ScIn2Cu3O6 (C2/m, monoclinic) by PBEsol → computed electronic band gap 1.10 eV
Ca2N (R-3m, rhombohedral), (11-20) surface plane, thickness t = 9.0 Å by r2SCAN+D4 (remark: doubtful: it includes the strain energy of another functional's geometry) → surface energy 0.97 J/m²
LiMg2Mn3O8 (R3m, rhombohedral) by WC → net magnetization 0.57 Bohr magnetons per atom
Li2Mg4CoAu (R-3m), (11-20) surface, 9.0 Å film by WC → work function φ 3.43 eV
MoTe2 (P2_1/m, monoclinic), 2D slab, layer number N = 1 by r2SCAN+D3(BJ) → formation enthalpy -0.19 eV per atom
B2 FeRh (Pm-3m), (110) surface, 10.5 Å film by LDA → average DOS within approximately ±0.2 eV of the Fermi level 1.156 states/eV per atom, spin polarisation in the vicinity of the Fermi level -47.58 %, largest local magnetic moment (spin contribution) 3.098 μB
K4OI2 (I4/mmm), (100) surface, 10.7 Å film by PBE → computed electronic band gap 1.25 eV
cubic HgTe (F-43m, cubic), (110) surface plane, thickness t = 4.7 Å by SCAN → computed min. direct gap 1.257 eV; vs experimental value: bulk HgTe (F-43m): band gap 0 eV (a semimetal, at an unstated temperature)
TiNbSi4 (F222), neutral Ti-on-Nb antisite, 36-atom cell, from the pure elements by PBEsol → formation energy E_f -0.08 eV
Pd3Ag2CuSn2 (Pmm2), As substituting for Sn (site 1 of 2), 12.5% As by r2SCAN → average DOS within approximately ±0.4 eV of the Fermi level 0.371 states/eV per atom
Nb3AlCN3 (Pmm2, orthorhombic) by MACE-MPA-0 (machine-learned potential) → cell volume per atom 10.7 Å^3/atom
LaYO3 (P3m1, trigonal), (11-20) surface plane, thickness t = 7.6 Å by LDA → CBM depth below vacuum 1.65 eV
ZrSi2-type HfSi2 by MACE-MPA-0 (machine-learned potential) → cell volume per atom 16.1 Å^3/atom; vs experimental value: volume 16.23 Å³/atom (diffraction)
NaLaO2 (I4_1/amd, tetragonal), (110) surface plane, thickness t = 6.8 Å by PBE → surface energy 1.10 J/m²
TiAl4, (001)-oriented slab, film thickness ~10 Å, {310}-oriented with respect to the parent cubic axes, Pt in place of the outermost Al by PBE+rVV10L → work function φ 4.80 eV
NaZnSb (P4/nmm, tetragonal), (100) surface plane, thickness t = 6.6 Å by PBEsol → work function φ 3.52 eV
TaMn2 (P63/mmc), (10-10) surface, 4.1 Å film by r2SCAN (remark: doubtful: it includes the strain energy of another functional's geometry) → surface energy 3.59 J/m²
HgLiTe (Pnma, orthorhombic) by r2SCAN → average DOS within approximately ±0.4 eV of the Fermi level 0.272 states/eV per atom
Bi2OS2 (P4/nmm, tetragonal), 2D slab, 2-layer slab by r2SCAN+D3(BJ) → energy of cleavage 0.62 J/m²
Mg2Cd2HgTeSe4 (C2), (100) surface, 19.4 Å film by optB88-vdW (remark: doubtful: the cells may differ in a second way, such as a distortion that only some of them made, so their differences needn't come from the stated change) → CBM depth below vacuum 4.86 eV
AuGaTe2 (R3m, rhombohedral) by MACE-MPA-0 (machine-learned potential) → C44 8.89 GPa, Poisson's ratio from the Hill-averaged bulk and shear moduli 0.372, polycrystalline longitudinal sound velocity 2.713 km/s, isotropic aggregate V_S 1.223 km/s, Debye temperature from elastic constants 129.3 K
Al2O3 (Pnnm), (010) surface, 19.4 Å film by HSE06@PBE → valence band maximum below the vacuum level 8.82 eV
InGa5Se6, 2D slab by PBEsol → computed electronic band gap 1.94 eV
Li3Au (Fm-3m, cubic), (110) surface plane, thickness t = 13.2 Å by PBE → work function φ 3.13 eV